DFT results

With PBEsol, we obtain for a two-dimensional crystal of ordered WS1.5Se0.5 (+1.5% uniaxial strain along the shortest lattice vector) a lattice constant a of 3.225 angstrom, a lattice parameter b of 5.481 angstrom, an average nearest-neighbour interatomic distance of 2.415 angstrom, a thickness d from the bottommost to the topmost atom of 3.277 angstrom, a shortest W–X distance (X in the first shell) of 2.388 angstrom and a longest W–neighbour distance in the first coordination sphere of 2.530 angstrom.
With PBE, we obtain for trigonal ordered W0.5Mo0.5N (No. 164) a lattice constant a of 2.852 angstrom, a unit-cell edge length c of 5.739 angstrom, a density of 12.64 g cm⁻³, an average nearest-neighbour interatomic distance of 2.181 angstrom, a shortest N–X distance (X in the first shell) of 2.178 angstrom and a longest N–neighbour distance in the first coordination sphere of 2.190 angstrom.
With PBE, we obtain for rhombohedral Co3 Fe1 S8 (No. 148) (under biaxial strain of -1% in the (0001) plane) a lattice constant a of 7.665 angstrom, a unit-cell edge length c of 9.554 angstrom, a density of 5.013 g cm⁻³, an average nearest-neighbour interatomic distance of 2.207 angstrom, a shortest S–X distance (X in the first shell) of 2.169 angstrom and a longest S–neighbour distance in the first coordination sphere of 2.304 angstrom.
In the lab, CaGe2O5 (P-1) shows c = 6.862 Å (powder X-ray diffraction, on the paper's own axes). In the lab, unstrained CaGe2O5 (phase not stated) shows a density of 4.86 g/cm³. Calculations on CaGe2O5 (P-1) (+3% uniaxial strain along [010]) with PBE yield a lattice constant a of 5.449 angstrom, a lattice parameter b of 5.763 angstrom, a unit-cell edge length c of 6.957 angstrom, a density of 4.617 g cm⁻³, an average nearest-neighbour interatomic distance of 1.865 angstrom and a shortest O–X distance (X in the first shell) of 1.779 angstrom.
Measurements on unstrained SnSe2 (trigonal, P-3m1) find a density of 6.01 g/cm³. With PBE+D3(BJ), we obtain for 4H-SnSe2 (under biaxial strain of -3% in the (0001) plane) a lattice constant a of 3.724 angstrom, a unit-cell edge length c of 12.34 angstrom, a density of 6.201 g cm⁻³, an average nearest-neighbour interatomic distance of 2.700 angstrom, a shortest Se–X distance (X in the first shell) of 2.700 angstrom and a longest Se–neighbour distance in the first coordination sphere of 2.702 angstrom.
With r2SCAN, we obtain for trigonal N2 Ta1 Ti1 (No. 156) a lattice constant a of 3.184 angstrom, a unit-cell edge length c of 5.722 angstrom, a density of 8.489 g cm⁻³, an average nearest-neighbour interatomic distance of 1.973 angstrom, a shortest Ta–X distance (X in the first shell) of 2.017 angstrom and a longest Ta–neighbour distance in the first coordination sphere of 2.112 angstrom.
With PBEsol, we obtain for trigonal Cd2 S3 Se1 Zn2 (No. 156) a lattice constant a of 3.995 angstrom, a unit-cell edge length c of 13.18 angstrom, a density of 4.839 g cm⁻³, an average nearest-neighbour interatomic distance of 2.420 angstrom, a shortest Zn–X distance (X in the first shell) of 2.308 angstrom and a longest Zn–neighbour distance in the first coordination sphere of 2.447 angstrom.
With r2SCAN, we obtain for VBGe2 (P3m1) a lattice constant a of 3.633 angstrom, a unit-cell edge length c of 5.337 angstrom, a density of 5.636 g cm⁻³ and an average nearest-neighbour interatomic distance of 2.197 angstrom.
Calculations on orthorhombic Hf1 Ni4 Si4 Zr1 (No. 65) (-1% uniaxial strain parallel to [010]) with PBEsol yield a lattice constant a of 5.286 angstrom, a lattice parameter b of 9.517 angstrom, a unit-cell edge length c of 5.286 angstrom, a density of 7.704 g cm⁻³, an average nearest-neighbour interatomic distance of 2.366 angstrom and a shortest Zr–X distance (X in the first shell) of 2.880 angstrom.
With PBEsol, we obtain for rhombohedral N2 Si1 Zn1 (No. 160) a lattice constant a of 3.058 angstrom, a unit-cell edge length c of 15.49 angstrom, a density of 4.822 g cm⁻³, an average nearest-neighbour interatomic distance of 1.779 angstrom, a shortest Zn–X distance (X in the first shell) of 1.931 angstrom and a longest Zn–neighbour distance in the first coordination sphere of 2.093 angstrom.
With PBEsol, we obtain for tetragonal Ba3 O9 Ti2 Zr1 (No. 99) (under biaxial strain of -2% in the (001) plane) a lattice constant a of 3.971 angstrom, a unit-cell edge length c of 12.50 angstrom, a density of 6.259 g cm⁻³, an average nearest-neighbour interatomic distance of 2.107 angstrom, a shortest O–X distance (X in the first shell) of 1.817 angstrom and a longest O–neighbour distance in the first coordination sphere of 2.233 angstrom.
With PBE+U, we obtain for monoclinic Cr4 La3 Nd1 O12 (No. 6) a lattice constant a of 5.541 angstrom, a lattice parameter b of 7.860 angstrom, a unit-cell edge length c of 5.604 angstrom and an angle β between the conventional lattice vectors a and c of 90.00 °.
Calculations on trigonal Cd4 Mg2 S3 Se3 (No. 156) (pressure: 2 GPa) with r2SCAN yield a lattice constant a of 4.159 angstrom, a unit-cell edge length c of 20.33 angstrom, a density of 4.534 g cm⁻³, an average nearest-neighbour interatomic distance of 2.516 angstrom, a shortest S–X distance (X in the first shell) of 2.415 angstrom and a longest S–neighbour distance in the first coordination sphere of 2.534 angstrom.
Calculations on ZrNbN2 (P3m1) with r2SCAN yield a lattice constant a of 3.179 angstrom, a unit-cell edge length c of 15.58 angstrom, a density of 7.750 g cm⁻³ and an average nearest-neighbour interatomic distance of 2.239 angstrom.
Calculations on monoclinic ordered Ga0.75Al0.25N (No. 8) (under biaxial strain of +2% in the (001) plane) with PBE yield a lattice constant a of 10.79 angstrom, a lattice parameter b of 3.255 angstrom, a unit-cell edge length c of 10.92 angstrom, a density of 5.161 g cm⁻³, an average nearest-neighbour interatomic distance of 1.952 angstrom and a shortest N–X distance (X in the first shell) of 1.916 angstrom.
With PBEsol, we obtain for orthorhombic Ge1 Si3 Ta1 W3 (No. 25) (under biaxial strain of -1.6% in the (100) plane) a lattice constant a of 2.782 angstrom, a lattice parameter b of 4.766 angstrom, a unit-cell edge length c of 8.905 angstrom, a density of 12.51 g cm⁻³, an average nearest-neighbour interatomic distance of 2.590 angstrom and a shortest Ta–X distance (X in the first shell) of 2.650 angstrom.
With PBEsol, we obtain for PbSrFeBiO6 (F-43m) (remark: not the ground state) a lattice constant a of 8.128 angstrom, a density of 8.111 g cm⁻³, an average nearest-neighbour interatomic distance of 2.099 angstrom, a shortest Sr–X distance (X in the first shell) of 2.879 angstrom and a longest Sr–neighbour distance in the first coordination sphere of 2.879 angstrom.
Calculations on hexagonal ordered Pd2Ge0.5Si0.5 (No. 187) (pressure: 6 GPa) with PBEsol yield a lattice constant a of 4.185 angstrom, a unit-cell edge length c of 5.464 angstrom, a density of 10.55 g cm⁻³, an average nearest-neighbour interatomic distance of 2.510 angstrom and an average distance from the Pd site to its first coordination shell of 2.707 angstrom.
Calculations on orthorhombic ordered Zr0.5Ti0.5Si (No. 47) with PBE yield a lattice constant a of 3.792 angstrom, a lattice parameter b of 3.884 angstrom, a unit-cell edge length c of 4.441 angstrom, a density of 4.957 g cm⁻³ and an average nearest-neighbour interatomic distance of 2.714 angstrom.
Calculations on orthorhombic ordered Sn0.5Ge0.5O (No. 36) (pressure: 1 GPa) with rev-vdW-DF2 yield a lattice constant a of 4.663 angstrom, a lattice parameter b of 4.873 angstrom, a unit-cell edge length c of 11.23 angstrom, a density of 5.814 g cm⁻³ and an average nearest-neighbour interatomic distance of 1.986 angstrom.
In experiments on Al2SiO5 (P-1), a = 7.12, b = 7.848, c = 5.574 Å (single crystal, single-crystal X-ray diffraction, on the paper's own axes). In experiments on unstrained Al2SiO5 (kyanite, P-1), the density is 3.675 g/cm³ (X-ray density). Calculations on kyanite (Al2SiO5) (-3% uniaxial strain parallel to [001]) with r2SCAN yield a lattice constant a of 5.613 angstrom, a lattice parameter b of 7.154 angstrom, a unit-cell edge length c of 7.614 angstrom, a density of 3.727 g cm⁻³, an average nearest-neighbour interatomic distance of 1.704 angstrom and a shortest Si–X distance (X in the first shell) of 1.620 angstrom.
With PBEsol, we obtain for rhombohedral K1 Se2 Ti1 (No. 160) (under biaxial strain of -4.5% in the (0001) plane) a lattice constant a of 3.566 angstrom, a unit-cell edge length c of 23.53 angstrom, a density of 4.708 g cm⁻³, an average nearest-neighbour interatomic distance of 2.707 angstrom, a shortest Se–X distance (X in the first shell) of 2.565 angstrom and a longest Se–neighbour distance in the first coordination sphere of 2.570 angstrom.
In the lab, unstrained Hf1 O2 (phase not stated) shows a density of 10.108 g/cm³ (X-ray diffraction). With PBEsol, we obtain for orthorhombic Hf1 O2 (No. 29) (under biaxial strain of +0.75% in the (001) plane) a lattice constant a of 5.270 angstrom, a lattice parameter b of 5.063 angstrom, a unit-cell edge length c of 5.021 angstrom, a density of 10.44 g cm⁻³, an average nearest-neighbour interatomic distance of 2.074 angstrom and a shortest O–X distance (X in the first shell) of 2.047 angstrom.
Experiment gives Ba2YNbO6 (Fm-3m) a = 8.434 Å (295 K, powder XRD) and a density of 6.11 g/cm³. With r2SCAN, we obtain for cubic double perovskite Ba2YNbO6 a lattice constant a of 8.459 angstrom, a density of 6.063 g cm⁻³, an average nearest-neighbour interatomic distance of 2.219 angstrom, a shortest Ba–X distance (X in the first shell) of 2.993 angstrom and a longest Ba–neighbour distance in the first coordination sphere of 2.993 angstrom.